Calculated properties

Formula	Symmetry	System	experiment	Functional	Remark	Result
BaCd4La	F-43m	-	-	PET-OMat-S (machine-learned potential)	-	G_VRH 12.33 GPa; aggregate Young's modulus Y (VRH) 33.16 GPa; elastic constant C11 55.09 GPa; elastic constant C12 25.61 GPa; elastic constant C44 10.95 GPa; Poisson's ratio (Voigt–Reuss–Hill average) 0.344
Cu3O	P6322	on the lattice of Cu3N	-	hybrid DFT (HSE06)	-	calculated Eg 0.00 eV
Ga3InP2Sb2	C2, monoclinic	-	-	hybrid DFT (HSE06)	-	average volume per atom 25.6 A^3/atom
CaLaMg2	Fm-3m, cubic	-	-	DFT-PBEsol	-	enthalpy of formation -0.10 eV per atom
Cd2InNaSSe3	Cm, monoclinic	-	-	DFT-PBEsol	-	frequency of the lowest Γ-point optical mode (negative values denote imaginary frequencies) 44.04 cm-1
Cu2V3	I4/mmm, tetragonal	at 6 GPa	-	vdW-DF3-opt1	-	DOS within ~0.2 eV of EF 0.713 states/eV per atom
AgAuO4Sr2	C2/m, monoclinic	-0.5% biaxial strain in the (100) plane	-	PET-OMat-S (machine-learned potential)	-	average volume per atom 16.1 A^3/atom
AgAs2Ca2Cu	P-6m2, hexagonal	on the lattice of Sr2AgCuAs2	-	DFT-PBEsol	-	DOS within ~0.2 eV of EF 0.154 states/eV per atom
Hf2S3Se	Pm, monoclinic	-0.75% biaxial strain in the (100) plane	-	HLE17	-	calculated direct gap Eg,dir 1.224 eV
In2OSi	I-42d, tetragonal	-	-	DFT (r2SCAN)	without LO-TO splitting	ω_max(Γ) 363 cm-1
Ca2P2Sr	P-3m1, trigonal	-	-	SevenNet-l3i5 (machine-learned potential)	-	enthalpy of formation -1.13 eV per atom
PdAgAl2	P4/mmm	-	-	HSEsol	-	DOS within ~0.2 eV of EF 0.169 states/eV per atom; ⟨vF⟩ 13.11 10⁵ m/s
BiCuO8W2	P1, triclinic	-1% biaxial strain in the (001) plane	unstrained BiCuO8W2 (P1): volume 13.12 Å³/atom (diffraction)	PET-MAD-S 1.6 (machine-learned potential)	-	average volume per atom 13.2 A^3/atom
Cu2PbSTeSe	P21	-	-	DFT (r2SCAN)	doubtful: two programs disagree under PBEsol	lattice parameter c 7.163 Å; Pb-site bond length averaged over the 4 nearest neighbours 2.850 Å
InGaAlSb3	Cc	-	-	MACE-MPA-0 (machine-learned potential)	-	average volume per atom 31.7 A^3/atom
Hg4SSe2Te	Pm, monoclinic	-	-	DFT-PBEsol	-	enthalpy of formation -0.17 eV per atom